DFT results

Compound & Space group & Case & Method & Remark & Result & observed \\
\hline
ordered In0.5Al0.5P & P-4m2 & - & GW (G0W0@HSE06) & - & computed band gap 2.4 eV & In0.5Al0.5P (zincblende random alloy, F-43m): smallest direct gap = 2.6 eV (film, low-temperature optical absorption) \\
CsIO6Pd & P312 & - & HSE & - & computed smallest direct gap 3.378 eV & - \\
Ga2NTi6 & I4/mmm & - & DFT-LDA & - & density of states within about 0.2 eV of the Fermi level 1.262 states/eV per atom & - \\
Fe6PbSi & P4/mmm & - & r²SCAN & doubtful: it relaxed to a cell whose proportions differ from the given one's by over 8%; without LO-TO splitting & highest zone-center phonon 334 cm-1 & - \\
Cs3RbBr8 & Cm & - & r²SCAN+SOC & - & volume 46 Å³/atom & - \\
HfZr2TiN4 & Pmmm & - & r²SCAN & - & density 8.468 g/cm³; mean distance to the nearest neighbour 2.236 Å; lattice constant a 3.187 Å; lattice constant b 4.498 Å; lattice constant c 6.360 Å; mean distance from the Ti site to its 6 nearest neighbours 2.252 Å & - \\
Ni4SnSiO8 & F-43m & - & rigid-ion Morse (force field) & - & shear modulus (Hill average) 60.36 GPa; Young's modulus (Hill average) 160.9 GPa; highest zone-centre vibration of the computed cell 917.4 cm⁻¹; energy of mixing from Ni2SiO4 and Ni2SnO4 in the Fd-3m structure 32.21 meV/atom; Poisson's ratio (Hill average) 0.333; longitudinal speed of sound in a polycrystal 6.483 km/s & - \\
In4AlP2As3 & R3m & - & HSE & - & computed smallest direct gap 1.039 eV; hole mass (harmonic mean over directions) 0.156 m_e & - \\
AuGaZr2 & P4/mmm & - & GGA-PBEsol & - & formation energy -0.6 eV/atom & - \\
Mg7BeSe8 & P3m1 & - & GGA-PBEsol & - & bulk modulus 51 GPa & - \\
chalcopyrite As2CdSi & - & - & mBJ & - & computed band gap 1.5 eV & band gap = 1.55 eV (chalcopyrite, at Γ) \\
ordered Mg0.125Cd0.875S & P3m1 & - & GGA-PBEsol & - & formation energy -0.7 eV/atom & - \\
Re3Ta & P2/m & - & GGA-PBEsol & - & Poisson's ratio (Hill average) 0.332; longitudinal speed of sound in a polycrystal 5.024 km/s; transverse speed of sound in a polycrystal 2.519 km/s; elastic Debye temperature 339.1 K & - \\
H4NF & P-43m & +4.5% shear strain between [110] and [001] & r²SCAN & - & energy relative to the unstrained cell 0.799 meV/atom; shear stress 0.988 GPa & - \\
MnSi2V & F-43m & - & GGA-PBEsol & - & formation energy -0.1 eV/atom & - \\
GaY2 & I4/mmm & - & optPBE-vdW & - & formation energy -0.4 eV/atom & - \\
CuMn2Si & P4/mmm & - & optB86b-vdW & - & density of states within about 0.2 eV of the Fermi level 0.575 states/eV per atom; mean Fermi velocity 2.823 10⁵ m/s; spin polarisation near the Fermi level -4.86 %; largest spin moment on one atom 2.363 μB & - \\
Ta2W3Mn & R-3m & - & r²SCAN & - & magnetic moment 0.4 μB/atom & - \\
ordered AlP0.5As0.5 & P3m1 & - & r²SCANh & - & volume 22 Å³/atom & - \\
Al3MgZn2 & Cmmm & - & PET-OMat-S (machine-learned potential) & - & formation energy 0.0 eV/atom & - \\
AgGaSc & P63/mmc & - & PET-OMat-S (machine-learned potential) & - & lowest optical phonon at the zone centre (negative if imaginary) -62.85 cm⁻¹ & - \\
SSc2 & P-3m1 & - & LAK & - & volume 22 Å³/atom & - \\
CHgN2 & R-3m & - & RPA@r²SCAN & - & formation energy 0.6 eV/atom & CHgN2 (phase not stated): formation enthalpy = 276 kJ/mol (298 K) \\
MoN6Nb5 & P-6m2 & - & MACE-MPA-0 (machine-learned potential) & without LO-TO splitting & highest zone-center phonon 596 cm-1 & - \\
ZrTiSi & I4/mmm & +1.2% biaxial strain in the (001) plane & PET-OMat-S (machine-learned potential) & without LO-TO splitting & highest zone-center phonon 326 cm-1 & - \\
AsI5Pb4 & C2/m & - & HSE & without LO-TO splitting & highest zone-center phonon 148 cm-1 & - \\
MgZn3Te4 & P3m1 & - & GGA-PBEsol & - & volume 29 Å³/atom & - \\
Si2Ta & Cmcm & - & r²SCAN & - & lowest optical phonon at the zone centre (negative if imaginary) 75.26 cm⁻¹ & - \\
SnSc4S7 & P-3m1 & - & DFT-LDA & - & lowest optical phonon at the zone centre (negative if imaginary) 22.68 cm⁻¹ & - \\
MgAg2GeSe4 & I-42m & - & HSE & - & formation energy -0.6 eV/atom & - \\
LaPt2ScZn & I-4m2 & +3% biaxial strain in the (001) plane & HSE & - & volume 22 Å³/atom & - \\
CuNb2 & P21/m & on the lattice of V2Cu & r²SCAN & - & computed band gap 0.0 eV & - \\